Calculated properties

Nb2ReAu2 in I4/mmm by PBEsol => density ρ 15.38 g cm⁻³, total density of states (TDOS) at EF 0.41 per eV per atom
LaZn2Ga2 in I4/mmm by r²SCAN => ΔHf -0.59 eV per atom
InNbO6Ti in P42nm, #102 by r²SCAN => density ρ 5.58 g cm⁻³, E_compound − E_competing phases 51 meV per atom, cohesive energy per atom 6.13 eV per atom
FHgI in Pmmn, #59 by r²SCAN => ε_inf 4.98
LuCoC2 in Amm2 by PBEsol, Reuss's bound at 300 K => bulk modulus in the Reuss approximation at room temperature calculated with the PBEsol functional 170.3 GPa
F4Li5O2V in P-3m1, #164 by r²SCAN+U (remark: the magnetic order is undecided) => maximum local magnetic moment 1.45 μB, saturation magnetisation μ_0M_s 0.00 T
C5ErNb4 in R-3m, #166 by linear response in r²SCAN => electron-phonon coupling constant 1.03
perovskite manganese metatitanate by r²SCAN+U => density ρ 4.83 g cm⁻³, E_compound − E_competing phases 51 meV per atom; vs observed: MnTiO3 (pyrophanite, R-3): density 4.54 g/cm³
ClCrTe in I41md, #109 by r²SCAN+rVV10 => density ρ 4.83 g cm⁻³, E_compound − E_competing phases 22 meV per atom, cohesive energy per atom 3.46 eV per atom
ThOSe in P4/nmm by HSE06 => theoretical E_gap 1.54 eV; vs observed: band gap 1.65 eV (single crystal, single-crystal optical absorption)
BaBiPo2Te in P21/m, #11, spin-paired calculation by r²SCAN+rVV10 => density ρ 7.83 g cm⁻³, cohesive energy per atom 3.33 eV per atom, total density of states (TDOS) at EF 0.236 per eV per atom
Bi3CsK3 in P63/m, #176 by r²SCAN => mean atomic volume 54.9 Å3/atom
KLuMgS3 in Cmcm by HSE06+D3 => ΔHf -1.89 eV per atom
ThPN in P21/m by HSE06 => ΔHf -1.40 eV per atom
dibismuth tritelluride in R-3m, #166 by HSE06+D3 => theoretical minimum direct energy gap 0.63 eV, density ρ 8.21 g cm⁻³, E_compound − E_competing phases -63 meV per atom; vs observed: smallest direct gap 0.18 eV, density 7.7 g/cm³ (tetradymite)
zircon thorium orthogermanate by r²SCAN, fully quasi-harmonic => αV/3 at room temperature (r2SCAN, full QHA) 2.5 10⁻⁶/K; vs observed: linear thermal expansion coefficient 5 10⁻⁶/K (β, zircon, along c, 293 to 1293 K)
Mo2O8Po in P3m1, #156 by r²SCAN+D4 => density ρ 5.53 g cm⁻³, E_compound − E_competing phases 30 meV per atom
CuRbSe in P63/mmc, #194 by r²SCAN+rVV10 => density ρ 4.95 g cm⁻³, E_compound − E_competing phases 14 meV per atom, cohesive energy per atom 3.33 eV per atom
silicon diphosphate in P63/m, #176 by r²SCAN => density ρ 2.89 g cm⁻³, E_compound − E_competing phases 6 meV per atom, cohesive energy per atom 5.63 eV per atom; vs observed: SiP2O7 (AIII, monoclinic, P21/c): density 3.046 g/cm³ (single crystal, X-ray density, X-ray diffraction)
potassium iodate in Pna21, #33 by evGW0 => theoretical E_gap 5.73 eV; vs observed: KIO3 (P1): optical gap 4.02 eV (single crystal, 298 K, optical absorption edge)
Pb2HfS4 in Cmce by r²SCAN+rVV10 => lowest optical phonon frequency -88 cm⁻¹, maximum zone-center phonon frequency with LO-TO splitting 431 cm⁻¹
double perovskite cesium sodium scandium chloride in Fm-3m, #225 by r²SCAN+rVV10 => frequency of the highest optical mode at q = 0 neglecting LO–TO splitting 304 cm⁻¹, Raman shift of the strongest line from 120 to 400 cm⁻¹ 147 cm⁻¹, Raman efficiency of the most intense line between 120 and 400 cm⁻¹ 115.0 10⁻⁹ per cm and steradian, total Raman scattering efficiency in the 120–400 cm⁻¹ range (excluding LO modes) 171.5 10⁻⁹ per cm and steradian, contribution of the strongest Raman mode between 120 and 400 cm⁻¹ to the total peak area above 50 cm⁻¹ (without longitudinal optical modes) 61 %; vs observed: highest zone-centre phonon 294 cm⁻¹ (Raman spectroscopy)
C2Cl2Hf4In3 in P-3m1, #164 by r²SCAN+rVV10 => mean atomic volume 18.7 Å3/atom
Cl4Hg2Sn in I4/m, #87 by r²SCAN+rVV10 => magnetic moment per atom 0.00 Bohr magnetons per atom
(NO2)ClF4 in C2/m by r²SCAN+D4 => density ρ 2.39 g cm⁻³, E_compound − E_competing phases 8 meV per atom
LaLiO7Ta2 in I-4m2, #119 by r²SCAN => hydrostatic piezoelectric charge coefficient 0.0 pC/N, largest shear piezoelectric strain constant 5.1 pC/N, k²_max (thickness-shear mode) 0.2 %
RbLuSn2O6 in C2/m by r²SCAN => mean atomic volume 15.9 Å3/atom
TlGe2SbSe6 in P1 by r²SCAN => ε_inf 8.56
Na6O4Zn in P63mc, #186 by G₀W₀@r²SCAN (with r²SCAN's spin-orbit coupling added) => theoretical lowest direct G₀W₀ quasiparticle gap including SOC 4.17 eV, theoretical energy difference between the lowest direct and fundamental quasiparticle gaps (G₀W₀ including spin–orbit coupling) 0.00 eV
I2Te2Zn3 in Pmc21, #26 by r²SCAN+D4 => mean atomic volume 32.2 Å3/atom
BrClF2K2 in Cmcm, #63 by r²SCAN+rVV10 => mean atomic volume 30.0 Å3/atom
SrMgH4 in Cmc21 by r²SCAN+rVV10 => mean atomic volume 12.2 Å3/atom